Computed values

In experiments on unstrained BN (zincblende, F-43m), the band gap is 6.4 eV (300 K). Within GW (G0W0 from PBE), cubic BN (-1.5% biaxial strain parallel to (111)) is found to have a calculated band gap of 6.07 eV.

Within DFT (PBEsol), Cs2KInI6 (Fm-3m) (+2.4% biaxial strain in the (001) plane, other dimensions held) is found to have a calculated band gap of 1.27 eV.

δ-WN (P-6m2) (on the lattice of WC) was studied in rSCAN, where its calculated band gap equals 0.00 eV.

TiSiC2 (P3m1, no. 156) was studied in DFT (PBE), where its calculated band gap equals 1.18 eV.

Within DFT (PBEsol), ordered Ga0.5Al0.5Sb (P3m1, no. 156) is found to have a calculated band gap of 0.18 eV.

LaTaO4 (P21, no. 4) was studied in MS2, where its calculated band gap equals 2.71 eV.

Cs2CdSe2O6 (R-3m, no. 166) (+0.75% biaxial strain parallel to (10-10)) was studied in HSE06@PBE, where its calculated band gap equals 5.56 eV.

Within GW (G0W0 from PBE), CdZn2SSe2 (P3m1) (at 1.5 GPa) is found to have a calculated band gap of 2.04 eV.

AuSbSeTe (P3m1, no. 156) (in the AgSbSeTe lattice) was studied in DFT (PBE), where its calculated band gap equals 0.00 eV.

Ge4SSe2Te (Pm, no. 6) (-1% biaxial strain parallel to (001)) was studied in DFT-LDA, where its calculated band gap equals 0.31 eV.

MgS (P63mc) (-3% biaxial strain in the (0001) plane) was studied in DFT-LDA, where its calculated band gap equals 3.05 eV.

Measurements on Ge0.875Sn0.125 (alloy, Fd-3m) find a band gap of 0.46 eV (film, 295 K, photoluminescence peak). Within HSE06 hybrid DFT, ordered Ge0.875Sn0.125 (P3m1, no. 156) (+3% equibiaxial strain in (0001), other strain components zero) (remark: doubtful: the step to a band edge, which was taken from another method's bands, may not hold here) is found to have a calculated band gap of 0.00 eV.

Experiment gives MnO (Fm-3m) a band gap of 3.6 eV. MnO (I-4m2) was studied in DFT-LDA, where its calculated band gap equals 0.00 eV.

Within HSE06 hybrid DFT, SrCeO3 (P3m1, no. 156) (-4.5% equibiaxial strain in (0001), other strain components zero) is found to have a calculated band gap of 3.75 eV.

Cd2ZnS3 (P3m1) was studied in LDA (VWN), where its calculated band gap equals 1.01 eV.

Within vdW-DF-cx, Sc2InGaSe6 (R3, no. 146) is found to have a calculated band gap of 1.06 eV.

Na2BiPO6 (R-3, no. 148) was studied in DFT (PBEsol), where its calculated band gap equals 0.69 eV.

Bi3Se4 (R-3m, no. 166) (under uniaxial strain of -0.8% in the [11-20] direction) was studied in revPBE+D3(BJ), where its calculated band gap equals 0.00 eV.

Measurements on ScNbO4 (monoclinic wolframite-type, P2/c) find a band gap of 4.8 eV (powder, UV-vis diffuse reflectance). ScNbO4 (P-4m2, no. 115) was studied in DFT (PBEsol), where its calculated band gap equals 1.83 eV.

CdSO4 (Cmcm, no. 63) was studied in HSE06 hybrid DFT, where its calculated band gap equals 5.04 eV.

When LaCuOTe (P4/nmm) is measured, the band gap is 2.29 eV (powder, 293 K, diffuse reflectance). LaCuOTe (P4/nmm) was studied in r2SCAN meta-GGA, where its calculated band gap equals 1.51 eV.

Within TPSS, IrH3 (R-3c, no. 167) is found to have a calculated band gap of 0.91 eV.

Within PBEsol+D3(BJ), LiBeSb (P63mc, no. 186) is found to have a calculated band gap of 0.76 eV.

Within DFT (PBEsol), LuAgZnP2 (P3m1, no. 156) is found to have a calculated band gap of 0.36 eV.